Simulation summary

DFT-PBEsol predicts that a sheet of SnPt<sub>3</sub>S<sub>8</sub> has a calculated direct gap E<sub>g</sub>,dir of 1.643 eV.

DFT-PBE gives Nb<sub>4</sub>C<sub>3</sub>Si (P6<sub>3</sub>/mmc, #194) a density of states within about 0.4 eV of the Fermi energy of 0.438 states/eV per atom.

PET-MAD-S 1.6+D3(BJ) (machine-learned potential) gives thortveitite-type indium germanate (pressure: 6 GPa) a cell volume per atom of 12.4 Å^3/atom. When In2Ge2O7 (C2/m) at ambient pressure is measured, the volume is 12.73 Å³/atom (300 K, diffraction).

HSE03 predicts that Pb<sub>3</sub>SnO<sub>4</sub> (Imma, #74) (remark: doubtful: it includes the strain energy of another functional's geometry) has an energy relative to the P4mm ordering of -10.93 meV per atom.

SCAN predicts that Li<sub>2</sub>RhAlO<sub>4</sub> (P-3m1, #164) has a cell volume per atom of 10.6 Å^3/atom.

DFT-PBEsol gives bismuth oxyselenide (Bi<sub>2</sub>O<sub>2</sub>Se) (I4/mmm, #139) (+1.2% (110) biaxial strain) an a-axis length of 3.885 Å, a unit-cell parameter c of 12.29 Å, a mass density of 9.470 g/cm³, a mean distance to the closest neighbouring atom of 2.510 Å, a shortest O–neighbor distance in the first coordination shell of 2.322 Å and a first-shell O bond distance (max.) of 2.322 Å. When unstrained Bi2O2Se (tetragonal layered, I4/mmm) is measured, a = 3.88, c = 12.16 Å.

revPBE predicts that B2 RuTi (Pm-3m, #221) has a density of states within about 0.2 eV of the Fermi energy of 0.255 states/eV per atom, a mean Fermi speed of 6.905 10⁵ m/s, an isotropic shear modulus μ (Hill approximation) of 107.4 GPa, a modulus of elasticity (Hill average) of 274.9 GPa, a C11 of 402.8 GPa and a C12 of 110.7 GPa.

DFT-HSE06 gives titania (TiO<sub>2</sub>) (Pbcn, #60) (lattice parameters set to SnO<sub>2</sub> values) a calculated bandgap of 3.61 eV. In experiments on TiO2 (Pbcn), the optical gap is 3.18 eV (nanostructure, roughly, taken as an indirect gap, at an unstated temperature, by EELS and diffuse reflectance, on a nanocrystalline powder).

DFT (LDA) gives Ca<sub>2</sub>ScVO<sub>6</sub> (I4/m, #87) (+1% (001) biaxial strain) a m<sub>e</sub>* of 0.89 m₀.

DFT-r2SCAN predicts that PbAl2ZrO6 (P4/mmm) has a cell volume per atom of 10.2 Å^3/atom.

PET-OMat-S (machine-learned potential) predicts that Al<sub>3</sub>As<sub>2</sub>Sb (P3m1, #156) (+1.5% (10-10) biaxial strain) (remark: without LO-TO splitting) has a highest optical phonon frequency at Γ of 343 1/cm.

DFT-PBEsol gives B2 cesium bromide a bulk modulus B of 16 GPa. In the lab, it shows a bulk modulus of 15.8 GPa.

DFT-PBE predicts that Al<sub>4</sub>P<sub>2</sub>AsSb (Pmm2, #25) has an a-axis length of 4.055 Å, a b-axis lattice constant of 8.123 Å, a unit-cell parameter c of 5.734 Å, a mass density of 3.223 g/cm³, a mean distance to the closest neighbouring atom of 2.453 Å and a shortest Al–neighbor distance in the first coordination shell of 2.424 Å.

DFT-PBEsol predicts that Sr<sub>2</sub>CuO<sub>4</sub> (I4/mmm, #139) ([001] axis strained uniaxially by +3%) has a calculated bandgap of 0.00 eV.

DFT-PBE gives a sheet of Mo<sub>2</sub>SSe<sub>3</sub> (uniaxial strain of +1% in the sheet plane, transverse to the shortest primitive vector) a calculated bandgap of 1.42 eV.

DFT-PBEsol predicts that NbPtS4 (P2/m) (at 1 GPa) has a density of states within about 0.2 eV of the Fermi energy of 0.618 states/eV per atom.

DFT-r2SCAN predicts that sulvanite copper niobium sulfide (+2% uniaxial deformation along [001], cell otherwise fixed) (remark: without LO-TO splitting) has a highest optical phonon frequency at Γ of 432 1/cm. In the lab, unstrained Cu3NbS4 (P-43m) shows a highest zone-centre phonon of 440 cm⁻¹ (infrared reflectivity).

PBE0@PBE gives CdZn<sub>3</sub>S<sub>3</sub>Se (Cm, #8) a calculated bandgap of 3.19 eV.

DFT-PBEsol gives PtNiGeSi (Pm) (+2% biaxial strain in the (100) plane) a calculated bandgap of 0.00 eV.

DFT-PBE gives Ti2GeSi3 (C2) (+1.5% shear strain between [100] and [010]) a mean distance to the closest neighbouring atom of 2.567 Å, a shortest Ge–neighbor distance in the first coordination shell of 2.571 Å and a first-shell Ge bond distance (max.) of 2.848 Å.

DFT-PBEsol predicts that barium aluminum tantalate (Ba<sub>2</sub>AlTaO<sub>6</sub>) (Fm-3m, #225) has a cell volume per atom of 12.6 Å^3/atom.

DFT-PBE gives HfTa3C2N2 (P3m1) (-0.8% uniaxial strain along [0001]) a mean strain normal to the load axis of 0.254 %.

PBE+D3(BJ) gives BiSbTe<sub>2</sub> (P3m1, #156) (-3.6% (0001) biaxial strain) a calculated bandgap of 0.00 eV.

DFT-PBEsol predicts that ZrHfO<sub>4</sub> (P2<sub>1</sub>/c, #14) has an a-axis length of 5.816 Å, a b-axis lattice constant of 4.841 Å, a unit-cell parameter c of 5.816 Å, a mass density of 7.333 g/cm³, a mean distance to the closest neighbouring atom of 2.085 Å and a β angle of the conventional unit cell of 112.6 degrees.

optB88-vdW gives Ge<sub>3</sub>Br<sub>2</sub>I<sub>4</sub> (P-3m1, #164) (-1% (0001) biaxial strain) a calculated direct gap E<sub>g</sub>,dir of 1.099 eV.

PBE0@PBE predicts that Ga<sub>4</sub>TeSe<sub>2</sub>S (P3m1, #156) ([11-20] axis strained uniaxially by -0.5%) has a calculated bandgap of 1.67 eV.

DFT-PBE gives Co<sub>4</sub>Hf<sub>4</sub>Ge<sub>7</sub> (I4/mmm, #139) (+1% (001) biaxial strain) a total energy per atom referenced to zero strain of 3.336 meV per atom and an average in-plane normal stress (+ tensile, − compressive) of 3.479 GPa.

DFT-PBE gives Ba<sub>3</sub>SnTi<sub>2</sub>O<sub>9</sub> (P4/mmm, #123) (-1% (100) biaxial strain) a total energy per atom referenced to zero strain of 2.601 meV per atom and an average in-plane normal stress (+ tensile, − compressive) of -3.155 GPa.

DFT-r2SCAN predicts that Li<sub>2</sub>BiNbO<sub>6</sub> (R-3, #148) (pressure: 2 GPa) has a calculated direct gap E<sub>g</sub>,dir of 2.265 eV.

SevenNet-0 (machine-learned potential) predicts that Ti<sub>3</sub>GeO<sub>8</sub> (Cm, #8) has a formation energy of -2.70 eV atom⁻¹.

PET-MAD-S 1.6 (machine-learned potential) predicts that InGaAl2O6 (Cm) (-0.5% biaxial strain in the (001) plane) has a total energy per atom referenced to zero strain of 0.259 meV per atom and an average in-plane normal stress (+ tensile, − compressive) of -0.818 GPa.

DFT-PBE gives LiLaPbP<sub>2</sub> (Pmmm, #47) (-2.25% (001) biaxial strain) a cell volume per atom of 21.5 Å^3/atom.